Simulation summary

calcium nickel nitride (No. 131), double counting: fixed, bands: r2scan, kelvin: 600, wavelength: 633 by r2SCAN+DMFT at 600 K with no U on the anions and a fixed double counting, paramagnetic, from the conductivity under 0.5 eV -> ħω_p (DMFT, σ(ω) integrated from 0 to 0.5 eV) 3.72 eV
neodymium diantimonide (No. 64) by r2SCAN+rVV10 -> cell volume per atom 29 Å³ per atom
CdAlSbSe (11-20) surface (No. 160) by r2SCAN+rVV10 -> E_vac − E_VBM 5.4 eV
cadmium germanium diphosphide chalcopyrite by HSEsol -> theoretical direct band gap 1.77 eV, theoretical Eg^SOC 1.76 eV, calculated density 4.69 g/cc, energy relative to the most stable decomposition products -16 meV atom⁻¹; vs experimental value: band gap 1.8 eV (0 K), band gap 1.8 eV, density 4.48 g/cm³ (chalcopyrite)
Sr2PrSbO6 (No. 14) by HSE06 -> enthalpy of formation -2.6 eV per atom
aluminium iodate (No. 173) by r²SCAN -> hydrostatic piezoelectric coefficient dh 32.13 pC/N, largest shear piezoelectric strain constant 35.0 pC/N, highest piezoelectric coupling k² for thickness-shear vibration 31.5 %
Zr8O3N (1 1 0) surface (No. 10) by r²SCAN -> surface energy γ 2.0 J/m²
HfZrFe4 (1 0 0) surface (No. 216) by r²SCAN -> work function φ 3.9 eV
6H-perovskite Ba3MgIr2O9 by r²SCAN (remark: the magnetic order is undecided) -> magnetic moment per atom 0.3 μ_B/atom
VTe4 (No. 124) by r2SCAN+rVV10, Reuss's bound at 300 K -> KR (300 K, r2SCAN+rVV10) 33.6 GPa
Cu2GaBSe4 (I-4) by strained cells' stresses (r2SCAN) -> longitudinal modulus CL as entered in AMSET 135 GPa
Ta2VC3 (No. 164) by r²SCAN -> solar absorptance of a flat surface 40 %, luminous transmittance in daylight (200 nm film) 0.00 %, plasmonic FOM (−Re ε/Im ε) at 555 nm 0.00, spectral reflectance at 555 nm 45 %
Sc3InN2 (No. 194) by r²SCAN -> enthalpy of formation -1.6 eV per atom
Ti7Sn3H2 (No. 65) by Meep, on r2SCAN -> wire-grid PER at 193 nm 22.6 dB, transmission of the wire grid at 193 nm 30 %
Sr3CaO4 (No. 221) by r²SCAN -> calculated density 4.64 g/cc, energy relative to the most stable decomposition products 37 meV atom⁻¹, cohesive energy per atom 5.35 eV per atom
caesium hexafluoronickelate(IV) (No. 225) by r²SCAN -> shear modulus G 8 GPa, Young's modulus 20 GPa
In4S3 (No. 58) by r2SCAN's bands fitted to HSE06's (with spin-orbit coupling) -> Eg used (HSE06+SOC) 1.03 eV
Mg4Te3Se (P-4m2) by r2SCAN+rVV10 with independent particles and HSE06's gap, at 589 nm -> birefringence at 589 nm (if below the direct band gap) 0.015, sub-direct-gap refractive index n(589 nm) 2.36
copper indium ditelluride (No. 122) by fully quasi-harmonic phonons in HSE06 (with r2SCAN's k-mesh correction) -> full-QHA orientation-averaged linear expansion coefficient αL at 300 K with the HSE06 hybrid functional 11.3 ppm/K; vs experimental value: linear thermal expansion coefficient 7.1 10⁻⁶/K (chalcopyrite, 300 K)
Ca2NdTaO6 (No. 7) by r²SCAN -> phonon thermal conductivity κph in the direction where it is highest, from the Boltzmann equation with r2SCAN at 300 K 1.88 W/(m·K)
rhombohedral trinickel carbide (11-23) surface, treated as non-magnetic by PBEsol -> surface energy γ 2.2 J/m²
chalcopyrite cadmium silicon diphosphide, temperature: 300, grain: 20 by PBEsol -> lattice thermal conductivity along the most conductive direction at 300 K from the Boltzmann transport equation with PBEsol 12.37 W/(m·K), average lattice thermal conductivity of the isotopically pure crystal at 300 K (BTE, PBEsol) 12.30 W/(m·K), PBEsol-BTE ratio of four-phonon to total scattering for heat-transporting modes at T = 300 K 13.2 %, MFP above which phonons contribute half of κL at 300 K from the Boltzmann transport equation with PBEsol 352.9 nm, phonon thermal conductivity in the a direction at 300 K from the BTE with PBEsol force constants 12.37 W/(m·K), PBEsol phonon thermal conductivity in the b direction at 300 K from Boltzmann transport theory 12.37 W/(m·K); vs experimental value: thermal conductivity 13.6 W/(m K) (295 K)
MgPtGa4 (No. 140) by r2SCAN+rVV10 -> incompressibility 88 GPa
Cu2SiTe3 (No. 9) by Boltzmann equation in r2SCAN -> highest-to-lowest directional ratio of lattice thermal conductivity κl at 300 K obtained by solving the BTE with r2SCAN force constants 1.06, minimum principal component of κph(300 K) from the BTE at the r²SCAN level 6.12 W/(m·K), mode-averaged phonon linewidth normalized by frequency at 300 K with the r2SCAN meta-GGA 1.3 %, lattice thermal conductivity (κxx + κyy + κzz)/3 at 300 K (r2SCAN, BTE) 6.25 W/(m·K)
Hf3RhO (0 4 1) surface (No. 63) by r²SCAN -> work function φ 3.7 eV
Mg2Al3CrS8 (No. 166) by HSE06 -> theoretical direct band gap 3.24 eV
alpha-gallium germanium telluride by r2SCAN+rVV10 -> shear modulus G 23 GPa, Young's modulus 55 GPa
CCl2F2 (Fdd2), (101) surface by r2SCAN+rVV10 -> surface energy γ 0.1 J/m²
stannous tungstate (No. 52) by r²SCAN -> magnetic moment per atom 0.0 μ_B/atom
ZB gallium(III) arsenide by r²SCAN -> cell volume per atom 23 Å³ per atom; vs experimental value: volume 22.59 Å³/atom (diffraction)
Bi2O2(C4O4) (No. 12) by HSE06+D3 -> isotopically pure mean κL at 300 K (HSE06, BTE) 2.40 W/(m·K)
Sc2InAl2 (No. 127) by r²SCAN -> calculated density 4.17 g/cc, energy relative to the most stable decomposition products 89 meV atom⁻¹, cohesive energy per atom 3.98 eV per atom, DOS at EF 0.57 per eV per atom